First-principles data

YNi3Zn2 (Cmmm) / PET-OMat-S (machine-learned potential) (remark: without LO-TO splitting) / highest-frequency Γ mode without LO–TO splitting: 300 cm^-1
GaAs (gallium monoarsenide) (P4₂/mnm), biaxial ε∥ = +1.2%, (001) plane / PET-OMat-S (machine-learned potential) (remark: without LO-TO splitting) / highest-frequency Γ mode without LO–TO splitting: 258 cm^-1 [observed: unstrained GaAs (F-43m): highest zone-centre phonon 268.2 cm⁻¹ (far-infrared ellipsometry)]
Nb₅Ru (P4/mmm) / PET-MAD-S 1.6 (machine-learned potential) (remark: without LO-TO splitting) / highest-frequency Γ mode without LO–TO splitting: 215 cm^-1
KCu₃S₂ (P-3m1) / PET-OMAD-S (machine-learned potential) (remark: without LO-TO splitting) / highest-frequency Γ mode without LO–TO splitting: 433 cm^-1
GaAuBi₂ (R3m) / PET-MAD-S 1.6 (machine-learned potential) (remark: without LO-TO splitting) / highest-frequency Γ mode without LO–TO splitting: 176 cm^-1
wurtz-kesterite CZSiS, biaxial ε∥ = -0.75%, (001) plane / PBEsol (remark: without LO-TO splitting) / highest-frequency Γ mode without LO–TO splitting: 511 cm^-1
Hg₄SSe₃ (R3m), in the Cd₄SSe₃ lattice / MACE-MPA-0 (machine-learned potential) (remark: without LO-TO splitting) / highest-frequency Γ mode without LO–TO splitting: 233 cm^-1
Pb₃HgSe₄ (P4/mmm) / PBEsol (remark: without LO-TO splitting) / highest-frequency Γ mode without LO–TO splitting: 153 cm^-1
K2MgGeS4 (I-42m) / r2SCAN+D3(BJ)-ATM (remark: without LO-TO splitting) / highest-frequency Γ mode without LO–TO splitting: 406 cm^-1
LaScGa2 (P4/mmm) / r2SCAN (remark: without LO-TO splitting) / highest-frequency Γ mode without LO–TO splitting: 201 cm^-1
cristobalite-like boron orthophosphate / PET-OMAD-S (machine-learned potential) (remark: without LO-TO splitting) / highest-frequency Γ mode without LO–TO splitting: 1089 cm^-1
CoTe₅ (P2/m) / r2SCAN (remark: doubtful; without LO-TO splitting) / highest-frequency Γ mode without LO–TO splitting: 209 cm^-1
SrSnSe₂ (R-3m) / r2SCAN (remark: without LO-TO splitting) / highest-frequency Γ mode without LO–TO splitting: 150 cm^-1
NiAs-type SnCu (P63/mmc), -1% biaxial strain in the (0001) plane / PBEsol (remark: without LO-TO splitting) / highest-frequency Γ mode without LO–TO splitting: 231 cm^-1
InSe (Pnnm) / PBEsol (remark: doubtful: it relaxed to a cell whose proportions differ from the given one's by over 8%; without LO-TO splitting) / highest-frequency Γ mode without LO–TO splitting: 224 cm^-1 [observed: InSe (γ (3R), R3m): highest zone-centre phonon 225 cm⁻¹ (single crystal, A1 nonpolar mode, Raman scattering)]
Ta3MoCo2 (Fmm2) / HSE06 (remark: without LO-TO splitting) / highest-frequency Γ mode without LO–TO splitting: 356 cm^-1